DFT results

Formula, Symmetry, System, Theory, Result, expt.
Fe5 Mn1, P2/m, "(010) biaxial strain, ε = +1%", DFT-PBEsol, lattice parameter a 2.425 Å; b-axis length 3.915 Å; c-axis length 6.899 Å; theoretical density 8.474 g/cm³; average distance from each atom to its closest neighbor 2.409 Å; shortest Mn–neighbor distance in the first coordination shell 2.406 Å, -
ordered W0.25Mo0.75Se2, Imm2, "(010) biaxial strain, ε = -0.8%", PBE+D3(BJ), lattice parameter a 3.253 Å; b-axis length 25.56 Å; c-axis length 5.635 Å; theoretical density 7.823 g/cm³; average distance from each atom to its closest neighbor 2.524 Å; shortest W–neighbor distance in the first coordination shell 2.525 Å, -
InGa4P5, Imm2, -, DFT-PBE, lattice parameter a 3.952 Å; b-axis length 19.79 Å; c-axis length 5.595 Å; theoretical density 4.164 g/cm³; average distance from each atom to its closest neighbor 2.399 Å; shortest P–neighbor distance in the first coordination shell 2.382 Å, -
Co2 Ge2 La1, I4/mmm, -, DFT-PBEsol, lattice parameter a 4.010 Å; c-axis length 10.29 Å; theoretical density 8.072 g/cm³; average distance from each atom to its closest neighbor 2.494 Å, "a = 4.11, c = 10.26 Å (powder X-ray diffraction)"
ordered Pd2Ge0.5Si0.5, P-6m2, -, DFT-PBE, lattice parameter a 4.254 Å; c-axis length 5.699 Å; theoretical density 9.788 g/cm³; average distance from each atom to its closest neighbor 2.572 Å, -
Al2 Se3, R3, "(0001) biaxial strain, ε = +0.75%", DFT (r2SCAN), lattice parameter a 6.754 Å; c-axis length 19.21 Å; theoretical density 3.819 g/cm³; average distance from each atom to its closest neighbor 2.352 Å; shortest Se–neighbor distance in the first coordination shell 2.283 Å; longest Se bond length in the first coordination shell 2.724 Å, "unstrained Al2 Se3 (defect wurtzite, P63mc): density = 3.91 g/cm³"
F1 Rb1, P63/mmc, -, DFT-PBE, lattice parameter a 4.807 Å; c-axis length 5.700 Å; theoretical density 3.042 g/cm³; average distance from each atom to its closest neighbor 2.775 Å, "F1 Rb1 (rock salt, Fm-3m): density = 3.843 g/cm³ (polycrystal)"
N5 Nb2 Ta2 V1, C2/m, under 6 GPa, DFT-PBEsol, lattice parameter a 10.10 Å; b-axis length 3.030 Å; c-axis length 7.478 Å; theoretical density 11.12 g/cm³; average distance from each atom to its closest neighbor 2.115 Å; shortest Ta–neighbor distance in the first coordination shell 2.098 Å, -
AlGaB2P4, P-42m, -, DFT-PBEsol, lattice parameter a 4.905 Å; c-axis length 5.182 Å; theoretical density 3.226 g/cm³; average distance from each atom to its closest neighbor 2.106 Å, -
Sc3In2GaN6, C2/m, -, DFT (LDA), lattice parameter a 10.03 Å; b-axis length 4.462 Å; c-axis length 6.324 Å; theoretical density 6.431 g/cm³; average distance from each atom to its closest neighbor 2.183 Å; β (conventional cell) 109.0 deg, -
N1 W1, P63mc, "(0001) biaxial strain, ε = +3%", DFT-PBEsol, lattice parameter a 2.973 Å; c-axis length 6.273 Å; theoretical density 13.68 g/cm³; average distance from each atom to its closest neighbor 1.976 Å; shortest N–neighbor distance in the first coordination shell 1.976 Å; longest N bond length in the first coordination shell 2.072 Å, "unstrained N1 W1 (hexagonal, P-6m2): density = 15.94 g/cm³"
ZnSO4, Pnma, -1% biaxial strain in the (100) plane, DFT-PBE, lattice parameter a 8.762 Å; b-axis length 6.766 Å; c-axis length 4.797 Å; theoretical density 3.771 g/cm³; average distance from each atom to its closest neighbor 1.572 Å; shortest Zn–neighbor distance in the first coordination shell 1.991 Å, "ZnSO4 (Pnma): a = 8.588, b = 6.74, c = 4.77 Å (298 K, X-ray powder diffraction, on the paper's own axes); unstrained ZnSO4 (orthorhombic, Pnma): density = 3.8 g/cm³ (298 K)"
Li2GeO3, Cmc21, -1.6% biaxial strain in the (001) plane, DFT-PBEsol, lattice parameter a 9.458 Å; b-axis length 5.377 Å; c-axis length 4.910 Å; theoretical density 3.578 g/cm³; average distance from each atom to its closest neighbor 1.799 Å; shortest Li–neighbor distance in the first coordination shell 1.904 Å, "Li2GeO3 (Cmc21): a = 9.634, b = 5.481, c = 4.843 Å (diffraction, on the paper's own axes); unstrained Li2GeO3 (Cmc21): density = 3.5 g/cm³ (single crystal, 293 K, ultrasonic velocity)"
Ge1 Si5, P3m1, -, DFT-PBE, lattice parameter a 3.896 Å; c-axis length 9.542 Å; theoretical density 2.821 g/cm³; average distance from each atom to its closest neighbor 2.374 Å, -
Hf2 N5 Nb2 Ti1, Immm, "(010) biaxial strain, ε = +2.25%", DFT-PBEsol, lattice parameter a 3.179 Å; b-axis length 4.361 Å; c-axis length 15.88 Å; theoretical density 9.967 g/cm³; average distance from each atom to its closest neighbor 2.182 Å; shortest Ti–neighbor distance in the first coordination shell 2.180 Å, -
Co3 Ge2 Hf3 Si1, P21/m, -, DFT-PBE, lattice parameter a 6.412 Å; b-axis length 3.798 Å; c-axis length 11.05 Å; β (conventional cell) 90.30 deg, -
Mo1 S2 Te2 Ti1, P-6m2, "(0001) biaxial strain, ε = +1.5%", rev-vdW-DF2, lattice parameter a 3.357 Å; c-axis length 13.41 Å; theoretical density 5.875 g/cm³; average distance from each atom to its closest neighbor 2.609 Å; shortest Te–neighbor distance in the first coordination shell 2.762 Å; longest Te bond length in the first coordination shell 2.762 Å, -
Bi2ScAlO6, P4/mmm, -, DFT-PBEsol, lattice parameter a 3.922 Å; c-axis length 7.700 Å; theoretical density 8.216 g/cm³; average distance from each atom to its closest neighbor 2.061 Å, -
C1 Ge4 Si5, R3m, [1-100] axis strained uniaxially by +1%, DFT (r2SCAN), lattice parameter a 3.800 Å; c-axis length 46.49 Å; theoretical density 3.821 g/cm³; average distance from each atom to its closest neighbor 2.267 Å; shortest C–neighbor distance in the first coordination shell 2.016 Å; longest C bond length in the first coordination shell 2.293 Å, -
Au2 Mn1, I4/mmm, -, DFT-PBEsol, lattice parameter a 3.341 Å; c-axis length 8.597 Å; theoretical density 15.54 g/cm³; average distance from each atom to its closest neighbor 2.738 Å, "a = 3.363 Å (body-centred tetragonal, powder, Debye-Scherrer X-ray diffraction), density = 15.33 g/cm³ (body-centred tetragonal, powder, Debye-Scherrer X-ray diffraction)"
Au1 C2 N2 Rb1, R-3, -, DFT-PBE, lattice parameter a 8.019 Å; c-axis length 26.46 Å; theoretical density 3.393 g/cm³; average distance from each atom to its closest neighbor 1.622 Å; shortest Rb–neighbor distance in the first coordination shell 3.052 Å; longest Rb bond length in the first coordination shell 3.116 Å, -
IrCo2, P-3m1, +1.6% biaxial strain in the (0001) plane, DFT-PBEsol, lattice parameter a 2.651 Å; c-axis length 12.00 Å; theoretical density 14.10 g/cm³; average distance from each atom to its closest neighbor 2.463 Å; shortest Ir–neighbor distance in the first coordination shell 2.555 Å; longest Ir bond length in the first coordination shell 2.723 Å, -
Ge4 N8 Si1 Sn1, R3m, "(0001) biaxial strain, ε = +0.5%", DFT-PBEsol, lattice parameter a 5.882 Å; c-axis length 14.43 Å; theoretical density 6.332 g/cm³; average distance from each atom to its closest neighbor 1.907 Å; shortest Si–neighbor distance in the first coordination shell 1.812 Å; longest Si bond length in the first coordination shell 1.890 Å, -
Mo1 N2 Zr1, P-3m1, "(11-20) biaxial strain, ε = +1.5%", DFT-PBE, lattice parameter a 2.995 Å; c-axis length 5.932 Å; theoretical density 7.856 g/cm³; average distance from each atom to its closest neighbor 2.241 Å; shortest Mo–neighbor distance in the first coordination shell 2.212 Å; longest Mo bond length in the first coordination shell 2.218 Å, -
V2WMoTe8, Pmm2, -1.5% biaxial strain in the (010) plane, rev-vdW-DF2, lattice parameter a 3.508 Å; b-axis length 13.74 Å; c-axis length 6.083 Å; theoretical density 7.944 g/cm³; average distance from each atom to its closest neighbor 2.683 Å; shortest Te–neighbor distance in the first coordination shell 2.667 Å, -
As1 Co1 Li1, P4/nmm, -, DFT-PBE, lattice parameter a 3.750 Å; c-axis length 6.149 Å; theoretical density 5.409 g/cm³; average distance from each atom to its closest neighbor 2.468 Å, -
Mg1 S4 Se1 Zn4, R3m, "(0001) biaxial strain, ε = +2.4%", DFT-PBEsol, lattice parameter a 3.958 Å; c-axis length 46.77 Å; theoretical density 3.871 g/cm³; average distance from each atom to its closest neighbor 2.359 Å; shortest S–neighbor distance in the first coordination shell 2.320 Å; longest S bond length in the first coordination shell 2.455 Å, -
C4 Nb1 Ta2 Ti1, C2/m, [100] axis strained uniaxially by +2%, DFT (r2SCAN), lattice parameter a 10.62 Å; b-axis length 3.127 Å; c-axis length 5.423 Å; theoretical density 10.32 g/cm³; average distance from each atom to its closest neighbor 2.205 Å; shortest C–neighbor distance in the first coordination shell 2.194 Å, -
B4 Pb1 Zn1, Pmmm, -, DFT-PBEsol, lattice parameter a 3.134 Å; b-axis length 4.012 Å; c-axis length 5.395 Å; theoretical density 7.732 g/cm³; average distance from each atom to its closest neighbor 2.066 Å, -
Fe1 I6 Sr2, Fm-3m, under 4 GPa, DFT (LDA), lattice parameter a 10.12 Å; theoretical density 6.354 g/cm³; average distance from each atom to its closest neighbor 2.735 Å; shortest I–neighbor distance in the first coordination shell 2.494 Å; longest I bond length in the first coordination shell 2.494 Å; change in cell volume -8.680 %, -
Ni2 Sc2 Sn1, P4/mbm, [001] axis strained uniaxially by +0.75%, DFT-PBE, lattice parameter a 7.097 Å; c-axis length 3.429 Å; theoretical density 6.270 g/cm³; average distance from each atom to its closest neighbor 2.628 Å; shortest Sc–neighbor distance in the first coordination shell 2.688 Å; longest Sc bond length in the first coordination shell 2.719 Å, "unstrained Ni2 Sc2 Sn1 (P4/mbm): a = 7.093, c = 3.38 Å (diffraction)"
Ba1 Se1 Te1, Fmmm, "(010) biaxial strain, ε = +0.5%", DFT-PBEsol, lattice parameter a 8.831 Å; b-axis length 9.555 Å; c-axis length 9.790 Å; theoretical density 5.530 g/cm³; average distance from each atom to its closest neighbor 2.885 Å; shortest Te–neighbor distance in the first coordination shell 2.762 Å, -